Computed values

Y2PtIn (No. 123); DFT-r2SCAN; interband part of Im ε(ω) at a photon energy of 3 eV: 13; interband part of Im ε(ω) at a photon energy of 5 eV: 9.0
TaCuAu4 (P4/mmm); DFT-r2SCAN; computed SOC-corrected band gap: 0.00 eV
TlRa2LaCu2O7 (Pmm2); r2SCAN shifted to the HSE06 gap; computed absorption onset relative to the band gap: 0.03 eV; direct absorption edge (α = 10 μm⁻¹): 2.88 eV; direct absorption coefficient at 589 nm: 0.00 per μm; ideal solar cell efficiency η (thickness L = 0.5 μm, direct absorption): 15.2 %
Sc3MgGa2 (No. 123); DFT-r2SCAN; spectral width of the hyperbolic regime: 0.00 eV; interband ε2 averaged over 800–2500 nm: 30
NH4LiSO4 (Pna21); DFT-r2SCAN; density: 1.92 g cm⁻³ [measured: density = 1.896 g/cm³ (II, 298 K, X-ray)]
C14H11Cl2NO (No. 9); r2SCAN+rVV10; VB1–VB2 splitting: 0.19 eV
LaBi2Sb2 (No. 63); r2SCAN+rVV10; electronic density of states at the Fermi level N(EF): 0.37 per eV per atom
C4H7NO6P2S2 (P-1); r2SCAN+rVV10; effective mass of electrons at an angle of 24° to the normal of the (100) plane: 3.2 m_e; effective mass of electrons at an angle of 13° to [011]: 5.3 m_e; effective mass of electrons (26° from the normal to the a–c plane): 16 m_e
CH8N3O3P (No. 4); r2SCAN+rVV10; average volume per atom: 8.9 Å³/atom [measured: volume = 9.54 Å³/atom (293 K, diffraction)]
K3Cu(CN)4 (R3c); DFT-r2SCAN; distance to the convex hull: 44 meV/atom; atomisation energy per atom: 5.00 eV atom⁻¹; density: 2.07 g cm⁻³ [measured: density = 2.03 g/cm³]
YHfPd6 (No. 123); DFT-r2SCAN; R at λ = 450 nm: 64 %; R at λ = 550 nm: 59 %; R at λ = 633 nm: 55 %; R at λ = 650 nm: 54 %
RaAm(PO4)2 (No. 15); DFT-r2SCAN; m* of holes at 4° from the c-axis: 5.9 m_e; mh at 4° to the (100) plane normal: 34 m_e
Ti4MoBi2 (No. 140); DFT-r2SCAN; average volume of titanium atoms by Bader partitioning: 13.0 Å³; average volume of molybdenum atoms by Bader partitioning: 23.5 Å³; average volume of bismuth atoms by Bader partitioning: 35.3 Å³
YCo2Ga3 (No. 63); DFT-r2SCAN; average volume per atom: 15.6 Å³/atom
Zr2VS4 (No. 12); DFT-r2SCAN; single-crystal elastic constant C11: 172 GPa; single-crystal elastic constant C12: 56.7 GPa; single-crystal elastic constant C13: 31.4 GPa; single-crystal elastic constant C22: 159 GPa; single-crystal elastic constant C23: 39.2 GPa; single-crystal elastic constant C33: 170 GPa
C10H12Cl2CuN4O2 (No. 2); r2SCAN+rVV10; single-crystal elastic constant C11: 23.2 GPa; single-crystal elastic constant C12: 8.7 GPa; single-crystal elastic constant C13: 8.0 GPa; single-crystal elastic constant C22: 21.8 GPa; single-crystal elastic constant C23: 15.7 GPa; single-crystal elastic constant C33: 35.5 GPa
Mg2InNbN4 (No. 31); DFT-r2SCAN; formation energy: -0.92 eV atom⁻¹
C13H20Br2O5 (No. 1); r2SCAN+rVV10; single-crystal elastic constant C24: 1.5 GPa; single-crystal elastic constant C25: -1.8 GPa; single-crystal elastic constant C26: -2.0 GPa; single-crystal elastic constant C34: -3.7 GPa; single-crystal elastic constant C35: 1.0 GPa; single-crystal elastic constant C36: 0.9 GPa
SbBO3 (No. 15); r2SCAN+rVV10; minimum boron–oxygen bond distance d_min: 1.36 Å; minimum antimony–oxygen bond distance d_min: 1.97 Å
C23H13Cl2NO (P-1); DFT-HSE06; computed band gap Eg: 2.25 eV
ScMgZn3 (Cmcm); DFT-r2SCAN; interband part of Im ε(ω) at a photon energy of 3 eV: 13; interband part of Im ε(ω) at a photon energy of 5 eV: 6.5
BaMg(SeO4)2 (No. 148); DFT-r2SCAN; average volume of barium atoms by Bader partitioning: 24.3 Å³; average volume of magnesium atoms by Bader partitioning: 4.7 Å³; average volume of selenium atoms by Bader partitioning: 8.0 Å³; average volume of oxygen atoms by Bader partitioning: 15.0 Å³
K3TmSi2O7 (No. 193); DFT-r2SCAN; mean net atomic charge of K from Bader analysis: 0.85 e; mean net atomic charge of Tm from Bader analysis: 2.26 e; mean net atomic charge of Si from Bader analysis: 3.31 e; mean net atomic charge of O from Bader analysis: -1.63 e
Ni5Cr(PO4)6 (R3); r2SCAN+U; ΔE to next VB (same spin): 0.00 eV